YCuSeS(11-20) (space group No. 156)
functional: DFT (r2SCAN)
surface energy σ: 0.71 J m-2

Sc3Co2Si3 (space group No. 63)
functional: PBEsol+DMFT at 600 K with a fixed double counting, paramagnetic
DMFT-calculated electronic gap of the paramagnet: 0.0 eV
DMFT mass enhancement: 1.22
Sommerfeld parameter γ per f.u. in dynamical mean-field theory (DMFT): 16.1 mJ/(mol K²)
maximum DMFT instantaneous local moment √⟨m_z²⟩: 1.39 Bohr magnetons
maximum persistent local moment μ_loc (one Cartesian component, paramagnetic DMFT): 0.19 Bohr magnetons

MnCo3Ge2 (space group P-3m1)
functional: DFT (r2SCAN)
density ρ: 8.89 g/cm^3
ΔE vs. competing phases: 52 meV per atom
cohesive energy per atom: 4.36 eV atom⁻¹
Fermi-level density of states: 0.30 per eV per atom

Rb2In2As2O (space group No. 12)
functional: r2SCAN+rVV10
density ρ: 4.98 g/cm^3
ΔE vs. competing phases: -20 meV per atom
cohesive energy per atom: 3.20 eV atom⁻¹

ScMn6AlGe5 (space group No. 187)
functional: DFT (r2SCAN)
average volume per atom: 14.3 Å^3/atom

Ga4VO8 (space group No. 12)
functional: r2SCAN+U
formation energy per atom: -2.24 eV atom⁻¹

CeMo6S8 (space group R-3)
functional: r2SCAN+rVV10
shear modulus: 52 GPa
Young's modulus E: 131 GPa

CsPr2Ag3Te5 (space group No. 63)
functional: r2SCAN+rVV10
average volume per atom: 32.2 Å^3/atom
measured: volume 32.10 Å³/atom (293 K, diffraction)

Ba2Ca(BO3)2 (space group No. 12)
functional: AFQMC on cohesion (against r2SCAN)
change in cohesive energy on going from DFT to auxiliary-field QMC: -0.08 eV atom⁻¹

Ta3BeB3 (space group No. 44)
functional: DFT (r2SCAN)
magnetic moment per atom: 0.00 μB per atom

CaBi2O5 (space group No. 61)
functional: DFT (r2SCAN)
shear modulus: 40 GPa
Young's modulus E: 104 GPa

NbMoAl6(111) (space group No. 123)
functional: DFT (r2SCAN)
surface energy σ: 1.67 J m-2

anhydrite-type NaClO4
functional: DFT (r2SCAN)
formation energy per atom: -0.65 eV atom⁻¹
measured: formation enthalpy -382.8 kJ/mol (298 K)

B27 TiSi(211)
functional: DFT (r2SCAN)
surface energy σ: 1.85 J m-2

TaAu2(10-11) (space group No. 191)
functional: DFT (r2SCAN)
surface energy σ: 1.70 J m-2

Ni2In-type Rb2S
functional: hybrid DFT (HSE06)
theoretical direct gap Eg^dir: 2.99 eV